Computed values

According to r²SCAN, hexagonal diamond Si (+1% strain along [0001], no Poisson relaxation) has a calculated direct gap E$_{g}$,dir of 1.456 eV. Measurements on unstrained Si (Fd-3m) find a smallest direct gap of 3.48 eV.

According to HSE, BaBrF (No. 62) has a calculated direct gap E$_{g}$,dir of 5.996 eV. Measurements on BaBrF (P4/nmm) find an optical gap of 7.6 eV (excitation spectrum threshold).

At the HSE level, Al$_{2}$GaN$_{4}$Sc (No. 65) (under uniaxial strain of +1.2% in the [100] direction) shows a calculated direct gap E$_{g}$,dir of 3.544 eV.

According to HSE, GaN$_{6}$Y$_{5}$ (No. 10) (constrained to the Sc$_{5}$GaN$_{6}$ lattice) has a calculated direct gap E$_{g}$,dir of 0.818 eV.